First-principles data

compound; symmetry; system; theory; remark; result; measured
ditantalum pentoxide (Ta₂O₅); Pmmn; -; r2SCAN; -; "elongation of the Wulff polyhedron 1.32; flatness of the equilibrium crystal shape 1.15; proportion of the equilibrium particle surface occupied by the dominant facet type 36 %; Wulff-averaged surface energy 0.902 J m-2; formation energy of a 5 nm nanoparticle -2.970 eV atom⁻¹; equilibrium morphology sphericity 0.88"; -
Hf₂ZrN₄; C2/m; (001)-oriented surface; r2SCAN; -; γ_surf 1.4 J m-2; -
Sr₂BeSi₂O₇; P4̄2₁m; -; DD-r²SCANH with spin-orbit coupling; -; lowest direct band-to-band transition energy minus band gap in DD-r2SCANH 0.20 eV; -
BiFeSb14Te24; Cm; -; r²SCAN+rVV10; -; volume per atom 32 Å3/atom; -
RbGaSn3; I4mm; -; r²SCAN+rVV10; -; calculated band gap 0.0 eV; -
TiGa31Sb24As8; P1; -; r²SCAN+rVV10; -; formation energy from the elements -0.2 eV atom⁻¹; -
SnSbSe2Cl; C2/m; -; r²SCAN+rVV10; -; "shear elastic modulus 14 GPa; Young modulus 36 GPa"; -
Na₃MoO₄; Pmn2₁; (010)-oriented surface; r²SCAN+U; -; energy of adsorption E_ad of H bound to an anion 0.56 eV; -
MgCoGe₂O₆; C2/c; (110)-oriented surface; the study of adsorption in HSE06 (starting from r²SCAN's structures); -; hydrogen adsorption energy calculated with the HSE06 hybrid functional 0.94 eV; -
Cu₂GaBO₄; I4̄; (101)-oriented surface; r2SCAN; -; γ_surf 0.7 J m-2; -
VMn₂B₄; Immm; (110)-oriented surface; r2SCAN; -; work function 4.7 eV; -
FeAl; Pm-3m; no spin; r2SCAN; -; bulk elastic modulus 198 GPa; FeAl (B2, Pm-3m): bulk modulus 152 GPa
indium oxide hydroxide (InO(OH)); Pmn2₁; (010)-oriented surface; HSE06, as a correction to r²SCAN+rVV10; about 1.2 eV more on a face of like energy; "HSE06-calculated ionization energy (IE) 6.25 eV; depth of the HSE06 conduction band edge below the vacuum level at the most stable surface 2.53 eV"; -
Mg3ZnSe4; P-43m; -; the study of doping limits (r²SCAN+rVV10, against HSE06's band edges); -; n-type doping limit below the conduction band minimum -0.13 eV; -
RbGdW₂O₈; C2/c; -; r²SCAN+U+rVV10; -; calculated band gap 4.1 eV; -
AgMg2AlS4; I-42m; -; r2SCAN; -; "energy of the self-trapped hole level above the valence band maximum 0.47 eV; self-trapping energy of the hole polaron 0.16 eV"; -
Mg₇FeV₈O₁₆; P1̄; -; HSE06; the magnetic order is undecided; net spin moment 0.1 μ_B/atom; -
2H delafossite YCuO₂; -; -; r²SCAN+U+rVV10; -; "shear elastic modulus 35 GPa; Young modulus 96 GPa"; -
Ba24Bi15VO64; R3m; -; r2SCAN; -; volume per atom 18 Å3/atom; -
Sc₄V₂₃FeGe₂₄; C2; -; r2SCAN; the magnetic order is undecided; "maximum local magnetic moment 2.63 Bohr magnetons; magnetization 0.04 T; modulus of the electron spin polarization P(E_F) 20 %; energy of the lowest non-ferromagnetic order relative to the ferromagnetic state 1 meV per magnetic atom"; -
alpha-zirconium nitride bromide; -; -; r²SCAN+rVV10; -; formation energy from the elements -1.9 eV atom⁻¹; -
Cu₂SiSe₃; Cc; -; r²SCAN+rVV10; -; net spin moment 0.0 μ_B/atom; -
NaAlTi₃O₈; Cm; -; r2SCAN; -; "shear elastic modulus 87 GPa; Young modulus 227 GPa"; -
NbS5; Cmcm; -; r²SCAN+rVV10; -; "interlayer sliding barrier 4.49 meV Å⁻²; interlayer sliding barrier (at the harder gap if there are two) 4.49 meV Å⁻²"; -
MnCrF5; C2/c; -; r²SCAN+U; -; volume per atom 13 Å3/atom; volume 13.26 Å³/atom (diffraction)
Sc₂Ir₅BeB₂; P4/mbm; (101)-oriented surface; r2SCAN; -; work function 3.9 eV; -
Mg₂Pd₅Bi; Pbam; -; r2SCAN; -; formation energy from the elements -0.5 eV atom⁻¹; -
Gd₂NiPtO₆; P2₁/c; (113̄)-oriented surface; r2SCAN; -; valence band maximum below the vacuum level 5.4 eV; -
Mg₄NiRh; P6₂22; (112̄2)-oriented surface, no spin; r²SCAN+rVV10; -; γ_surf 1.4 J m-2; -
Mn2VGe; Fm-3m; (110) surface; r²SCAN+rVV10; -; γ_surf 1.8 J m-2; -
Na₁₅Ba₁₂AgAs₁₆; Cm; -; r²SCAN+rVV10; -; net spin moment 0.0 μ_B/atom; -
Na2Sn2Se3; P21/c; -; r²SCAN+rVV10; -; "ρ_calc 4.58 g cm⁻³; ΔE vs. competing phases 60 meV atom⁻¹; crystal binding energy relative to isolated atoms 3.25 eV atom⁻¹"; -